Calculated properties

Formula  Symmetry  Case  expt.  Functional  Remark  Result
ordered Hf0.5Ti0.5O2  Pm, No. 6  -  -  HSEsol  -  volume 10.0 Å^3/atom
Co3Ir4  I4/mmm, No. 139  -  -  PBEsol  doubtful  DOS within ~0.2 eV of E_F 1.165 states/eV per atom
BiCrS2  R-3m, No. 166  -  -  PBEsol+DMFT  -  largest long-lived d-shell local moment in the paramagnetic state 3.097 Bohr magnetons; largest equal-time local magnetic moment of any d shell 3.321 Bohr magnetons
C10H9NO2  P21  -  -  r2SCAN+D4  -  theoretical VBM–CBM gap 3.04 eV
zinc blende GaSb  F-43m, No. 216  -  shear modulus 34.2 GPa (isotropic average of measured elastic constants), Young's modulus 85 GPa (polycrystal, 298 K), Poisson's ratio 0.248 (isotropic average of measured elastic constants), microindentation hardness 469 kgf/mm², longitudinal speed of sound 4.26 km/s (298 K)  PBEsol  -  isotropic shear modulus μ (Hill approximation) 30.85 GPa; E_VRH 77.23 GPa; energy relative to wurtzite -11.54 meV/atom; Voigt-Reuss-Hill Poisson ratio ν_VRH 0.252; Vickers hardness (empirical model) 4.658 GPa; longitudinal sound velocity v_l (polycrystalline) 4.086 km/s
AuIn2Ti3  P4/mmm, No. 123  -  -  r2SCAN+SOC  -  DOS within ~0.2 eV of E_F 0.889 states/eV per atom
ordered In0.8Al0.2Sb0.8As0.2  R3m, No. 160  -  -  MACE-MPA-0 (machine-learned potential)  without LO-TO splitting  maximum zone-center phonon frequency (no LO-TO splitting) 287 1/cm
AlCo5NbTi  Pmm2, No. 25  -  -  HSE06  -  DOS within ~0.2 eV of E_F 0.327 states/eV per atom
B4In2PSb5  P3m1, No. 156  +1.5% equibiaxial strain in (0001), other strain components zero  -  HSE06  -  DOS within ~0.4 eV of E_F 0.268 states/eV per atom
Ce4PdPtN4  Cmmm  -  -  PBEsol  -  DOS within ~0.2 eV of E_F 1.849 states/eV per atom
MnRu3Ti2  P4/mmm, No. 123  -  -  WC  -  enthalpy of formation -0.42 eV/atom
double perovskite Ca2LaNbO6  -  -1% [001] uniaxial strain  -  PET-MAD-S 1.6 (machine-learned potential)  -  volume 13.8 Å^3/atom
Ni7Ti  P-6m2, No. 187  in the unit cell of VNi7  -  LDA  doubtful  DOS within ~0.2 eV of E_F 1.534 states/eV per atom; spin polarisation in the vicinity of the Fermi level -29.28 %
PZr4  Pm-3m, No. 221  -  -  HSE06  -  theoretical VBM–CBM gap 0.00 eV
CdCuGaPt  F-43m, No. 216  -  -  PBEsol  -  volume 15.1 Å^3/atom
O20P4V3W  P2, No. 3  -  -  r2SCAN  -  maximum local spin moment 0.540 Bohr magnetons